Computed values

## BaSrZr2O6 in Amm2, +1.5% [010] uniaxial strain
MACE-MPA-0 (machine-learned potential) results
V/N: 15.2 Å3/atom

## Li2Cu3F6 in C2/m
DFT (PBE) results
largest atomic spin magnetic moment: 0.407 Bohr magnetons

## Sr3HfZr2O9 in P4/mmm
rev-vdW-DF2 results
electron effective mass m*: 0.49 m₀

## Tl in P63/mmc
revPBE+D3(BJ) results
remark: without LO-TO splitting
top zone-centre optical mode: 95 1/cm

## VTa2C3 in P-3m1, using the HfTa2C3 cell parameters
revPBE results
DOS within ~0.4 eV of E_F: 0.467 states/eV per atom

## NaScF4 in P-6, +2% biaxial strain parallel to (11-20), zero out-of-plane strain
DFT (r2SCAN) results
remark: doubtful
electron effective mass m*: 7.87 m₀

## WSSe in P-6m2
HSE06@PBE results
theoretical minimum direct energy gap: 1.539 eV
measured: WSSe (alloy, P63/mmc): optical gap = 1.77 eV (1 layer, micro-photoluminescence peak)

## ordered Hf0.5Zr0.5N in P-3m1, P-3m1-ordered, unlike-pair fraction 25%
revPBE results
V/N: 12.1 Å3/atom

## RuCo3N in C2
DFT (PBE) results
avg. 1NN shell distance (Co site): 1.857 Å

## Sc2GaAl3N6 in Cm, -2% (100) biaxial strain
DFT (PBE) results
distance from Al to its farthest first-shell neighbor: 2.176 Å
strain perpendicular to the (100) plane: 0.876 %

## fluorite-type CoSi2 in Fm-3m
DFT (LDA) results
c44: 97.20 GPa
measured: C44 = 84 GPa (single crystal, 298 K, ultrasonic)

## PbCaNbSnO6 in F-43m
DFT (PBEsol) results
V/N: 13.2 Å3/atom

## Tl4PbTe3 in I4/mcm, +2.25% biaxial strain in the (001) plane, other dimensions held
DFT (r2SCAN) results
E_strained − E_unstrained: 6.928 meV/atom
average in-plane stress (σ_xx + σ_yy)/2 (tensile > 0): 1.409 GPa

## Cs2Te in Fm-3m
DFT (PBE) results
V/N: 61.0 Å3/atom

## Cs2NaCrF6 in R-3m
PBE+U results
ΔE_f: -3.12 eV/atom

## WSe3 in P4/ncc
DFT (LDA) results
electron effective mass m*: 0.30 m₀

## wurtzite GaP
GFN1-xTB (tight binding) results
c44: 30.94 GPa
VRH Poisson's ratio: 0.269
empirically estimated Vickers hardness: 5.713 GPa
longitudinal sound velocity v_l (polycrystalline): 5.679 km/s
transverse acoustic velocity v_T in polycrystalline form: 3.194 km/s
Debye temperature Θ_D from the average sound velocity: 374.5 K
measured: GaP (F-43m): Poisson's ratio = 0.31 (single crystal), Knoop hardness = 8.24 GPa, longitudinal speed of sound = 6.32 km/s (298 K), transverse speed of sound = 3.75 km/s, Debye temperature = 446 K (300 K)

## ordered GaSe0.75S0.25 in P3m1
PBE+D3(BJ) results
remark: without LO-TO splitting
top zone-centre optical mode: 333 1/cm
measured: GaSe0.75S0.25 (alloy, P-6m2): highest zone-centre phonon = 324.9 cm⁻¹ (300 K, Raman scattering)

## GeBi2Sb2Se7 in P3m1
rVV10 results
ΔE_f: -0.31 eV/atom

## FeCo3Ni3Ge in P4mm
PBE+rVV10L results
DOS within ~0.2 eV of E_F: 0.909 states/eV per atom
spin polarization ratio near the Fermi energy: -39.97 %
largest atomic spin magnetic moment: 2.533 Bohr magnetons

## ordered Ga0.5Al0.5P in P3m1, +1.5% [0001] uniaxial strain
GFN1-xTB (tight binding) results
V/N: 22.1 Å3/atom

## CdZnSi2O6 in R3
SevenNet-l3i5 (machine-learned potential) results
c44: 29.33 GPa
VRH Poisson's ratio: 0.289
longitudinal sound velocity v_l (polycrystalline): 6.128 km/s
transverse acoustic velocity v_T in polycrystalline form: 3.337 km/s
Debye temperature Θ_D from the average sound velocity: 504.6 K

## Ca2WTeO8 in I-4
DFT (r2SCAN) results
mass per unit volume: 5.483 g/cm³
average nearest-neighbor distance ⟨d_NN⟩: 1.920 Å
lattice parameter along the a axis: 5.263 Å
c-axis length: 11.36 Å
⟨d_NN⟩ (Ca site, 8-fold coordination): 2.451 Å

## Sb2SSeI2, ultrathin sheet, strained +1.5% along both in-plane axes
PBE+D3 results
electron effective mass m*: 0.44 m₀

## Ba2ZrSnO6 in Fm-3m
rigid-ion Morse (force field) results
remark: without LO-TO splitting
top zone-centre optical mode: 875 1/cm

## Eu2CuHg8 in P4/mmm
PBE+U results
lattice parameter along the a axis: 4.813 Å
c-axis length: 12.66 Å

## HfGeSi2O8 in P3
MACE-MPA-0 (machine-learned potential) results
V/N: 18.8 Å3/atom

## ordered Cd0.75Zn0.25S in P-43m
PET-OMat-S (machine-learned potential) results
remark: without LO-TO splitting
top zone-centre optical mode: 282 1/cm

## TiO2 in P3221, +0.8% (0001) biaxial strain
DFT (PBEsol) results
lattice parameter along the a axis: 5.758 Å
c-axis length: 6.207 Å
mass per unit volume: 2.232 g/cm³
average nearest-neighbor distance ⟨d_NN⟩: 1.810 Å
minimum distance from Ti to its nearest neighbors: 1.810 Å
distance from Ti to its farthest first-shell neighbor: 1.810 Å
measured: unstrained TiO2 (phase not stated): density = 4.1 g/cm³

## WGe2O6 in C222
DFT (PBEsol) results
remark: doubtful: it includes the strain energy of another functional's geometry
ΔE_f: -1.49 eV/atom

## NbWSe2Te2 in P-6m2
rev-vdW-DF2 results
V/N: 23.5 Å3/atom

## 15R-SiC in R3m
HSEsol results
theoretical minimum direct energy gap: 4.250 eV
measured: SiC (3C, F-43m): smallest direct gap = 6.0 eV (298 K)